First-principles data

EAM (force field) run on TaW7 [P-4m2, no. 115] finished: Hill shear modulus = 125.2 GPa, Young's modulus E in the Hill approximation = 323.5 GPa, elastic stiffness coefficient c11 = 484.8 GPa, elastic stiffness coefficient c12 = 138.8 GPa, elastic stiffness coefficient c13 = 143.1 GPa, elastic stiffness coefficient c33 = 510.3 GPa
HSE06@PBE run on brucite (H2MgO2) finished: calculated Eg (direct) = 6.503 eV
PET-MAD-S 1.6 (machine-learned potential) run on PtGe (platinum monogermanide) [P6_3/mmc, no. 194] finished: mean atomic volume = 17.2 A^3/atom [measured: PtGe (Pnma): volume 16.08 Å³/atom (diffraction)]
PET-OMat-S (machine-learned potential) run on antifluorite sodium sulphide finished: average κL at room temperature = 4.484 W/mK, mean phonon thermal conductivity κph at room temperature, excluding phonon-isotope scattering = 4.493 W/mK
r2SCAN run on β-brass (CuZn), biaxially strained by +2% in the (111) plane, cell otherwise fixed finished: in-plane ρλ product = 7.196 10⁻¹⁶ Ω m², out-of-plane (c-axis) ρλ product = 7.136 10⁻¹⁶ Ω m²
PBE+D2 run on 3C-silicon carbide, shear strain of +1.8% between the [001] and [110] directions finished: hole effective mass (harmonic mean over directions) = 0.518 m_0, energy relative to the unstrained structure = 2.578 meV/atom, shear stress = 4.449 GPa [measured: unstrained SiC (3C, F-43m): hole mass 0.45 m_e]
PET-OMAD-S (machine-learned potential) run on CaO (quicklime), at 4 GPa finished: aggregate compressional wave velocity VP = 8.161 km s⁻¹, transverse elastic wave velocity in the polycrystal = 4.810 km s⁻¹, Debye temperature from elastic wave velocities = 673.4 K [measured: CaO (rock salt, Fm-3m) at ambient pressure: longitudinal speed of sound 8.211 km/s (298 K, Hill average of single-crystal constants, pulse ultrasonics), transverse speed of sound 4.93 km/s (polycrystal), Debye temperature 673 K (single crystal, 298 K, from elastic constants, Hill average from single-crystal constants)]
PBE run on HfSe4Si [I4_1/amd, no. 141] finished: hole effective mass (harmonic mean over directions) = 0.842 m_0
PBEsol run on AlBP2 [P3m1] (remark: doubtful) finished: average high-frequency dielectric constant = 10.13, n_avg (long-wavelength limit, mean over directions) = 3.183
PBEsol run on BCNbV [R3m, no. 160], lattice parameters set to VNbCN values finished: average nearest-neighbor distance ⟨dNN⟩ = 2.102 Å, average distance from the B site to its 6 nearest neighbors = 2.162 Å
PBEsol run on hexagonal lanthanum oxysulfide [P-3m1, no. 164], at 4 GPa (remark: without LO-TO splitting) finished: ω_max(Γ) = 414 1/cm
r2SCAN run on zinc-blende CdSe [F-43m] finished: calculated band gap Eg = 1.02 eV [measured: band gap 1.7 eV (zincblende, 300 K)]
PBE run on AlC2Nb [P3m1, no. 156] finished: mean atomic volume = 12.5 A^3/atom
GW (G0W0 from PBE) run on InP (indium(III) phosphide), uniaxial [111] strain of -2% finished: calculated band gap Eg = 1.13 eV [measured: unstrained InP (sphalerite, F-43m): band gap 1.35 eV (at Γ)]
PBEsol run on AlAs2In2P [I-4m2, no. 119] finished: heat of formation = -0.27 eV per atom
r2SCAN run on AgCuIn [F-43m, no. 216] finished: mean atomic volume = 19.1 A^3/atom
AM05 run on δ-titanium dihydride, (001) in-plane biaxial strain of +1% finished: in-plane ρλ product = 12.61 10⁻¹⁶ Ω m², out-of-plane (c-axis) ρλ product = 13.25 10⁻¹⁶ Ω m²
PBEsol run on hexagonal-diamond germanium [P6_3/mmc, no. 194] finished: compression modulus = 65 GPa [measured: Ge (Fd-3m): bulk modulus 77 GPa (experimental reference value)]
r2SCAN run on CHfW [P3m1, no. 156] finished: lowest q = 0 optical phonon frequency ν_opt (minus sign if imaginary) = 116.6 1/cm
PBE run on RbS2Y [R-3m, no. 166] finished: hole effective mass (harmonic mean over directions) = 0.561 m_0
PET-OMat-S (machine-learned potential) run on BP [Fm-3m] finished: heat of formation = 0.61 eV per atom [measured: BP (F-43m): formation enthalpy -115 kJ/mol, or -0.598 eV per atom (give or take 0.024, from β-rhombohedral boron and white phosphorus, at 298 K, by fluorine combustion calorimetry)]
HSE06@PBE run on rock-salt strontium sulphide [Fm-3m, no. 225], (001) in-plane biaxial strain of +1.5% finished: calculated band gap Eg = 3.49 eV [measured: unstrained SrS (Fm-3m): band gap 4.1 eV (298 K)]
r2SCAN run on C2MoTi [R-3m, no. 166], lattice parameters set to MoVC2 values finished: density of electronic states g(E) within roughly 0.2 eV on either side of the Fermi level = 0.298 states/eV per atom, Fermi-surface average of vF = 5.807 10⁵ m/s
PBE run on Ta2Si [I4/mcm] finished: mean atomic volume = 16.2 A^3/atom